Crystal, Space group, System, experimental value, Functional, Remark, Result
AlTi3N4, Pm-3m, dilute Br solute, -, r²SCAN, -, heat of solution of Br on N's site 4.11 eV; heat of solution of Br on N's site at saturation 5.71 eV; change of volume by one atom of Br on N's site 17.7 Å³
LaCO, #12, -, -, r²SCAN, -, theoretical band gap 3.4 eV
LuBi3O6, #148, -, -, r²SCAN, -, volume 17 Å³/atom
AcBiTe, #139, "neutral V_Te, tellurium-rich environment", -, r²SCAN+rVV10, -, defect formation energy 3.0 eV
AgCuHgSiS4, I-4, -, -, r²SCAN+rVV10, -, bulk modulus 76 GPa
Sm2InTe, R-3m, -, -, r²SCAN+rVV10, -, bulk modulus 59 GPa
(101)-oriented Cu2GaS3 surface, #9, -, -, r²SCAN, -, surface energy 0.6 J/m2
NpPu6O12, #148, -, -, r²SCAN, -, energy of formation -3.5 eV/atom
MgFe2Ti2Sn(PO4)6, #146, -, -, r²SCAN+U, -, net moment 0.0 μB/atom
Mn2Pd3, #139, -, -, RPBE, on (001), double layer's capacitance in RPBE 15.2 μF/cm²; potential of zero charge in RPBE -0.22 V
antiperovskite Ca3PbO, #221, -, -, RPBE, +3.58 eV on another face, adsorption energy of C by RPBE 3.85 eV
Mo2C, Pbcn, -, "shear modulus = 139 GPa (ultrasonic pulse-echo), Young's modulus = 351 GPa (ultrasonic pulse-echo)", r²SCAN, -, shear modulus 157 GPa; Young's modulus 403 GPa
K2CuVTe4, Fddd, -, -, r²SCAN, -, density 4.31 g/cm³; energy above competing phases 4 meV/atom; cohesive energy 3.14 eV/atom
half-Heusler MgPtSb, -, -, -, r²SCAN+rVV10, -, bulk modulus 109 GPa
Hg8Cd7NiO16, C2/m, -, -, HSE, -, net moment 0.1 μB/atom
RuIn31Sb32, #215, -, -, r²SCAN+rVV10, -, density 5.71 g/cm³; energy above competing phases 37 meV/atom; cohesive energy 2.95 eV/atom; states at Fermi level 0.06 per eV per atom
K4Fe4(PO4)5, #9, -, -, r²SCAN+U, -, shear modulus 29 GPa; Young's modulus 75 GPa
ZnBeTe2, P-4m2, -, -, r²SCAN+rVV10, -, energy of formation -0.5 eV/atom
Ba2SrUO6, #225, -, -, HSE, -, "complexity factor of the electrons in HSE06 0.1; least vertical distance from the electrons' band to the next, near its edge, in HSE06 0.67 eV; assured complexity factor of the electrons in HSE06 0.1; assured density-of-states mass of the electrons in HSE06 24.83 mₑ; least vertical distance from the electrons' band to the next, near its edge, in HSE06, up to 5 eV 0.67 eV"
TiFePt2, I4/mmm, -, -, r²SCAN, -, energy of formation -0.8 eV/atom
Se2O5, P21/c, -, "formation enthalpy = -97.6 kcal/mol, or -0.605 eV/atom (298 K)", r²SCAN+rVV10, -, energy of formation -0.6 eV/atom
La3AgSnSe7, #173, -, "density = 6.29 g/cm³ (hexagonal, single crystal, X-ray density)", r²SCAN+rVV10, -, density 6.22 g/cm³; energy above competing phases -19 meV/atom; cohesive energy 4.81 eV/atom
IrGe4, #152, S_i, -, r²SCAN, -, binding energy of one added S atom -1.14 eV; volume that one added S atom takes up 22.4 Å³; change of the cell's net moment with one S atom added 0.00 μB
In2HfF6, #164, -, -, an optimally tuned hybrid (PBE-based), -, tuned share of exact exchange at short range 44.0 %; spread of the Wannier function that it's tuned on 3.67 Å²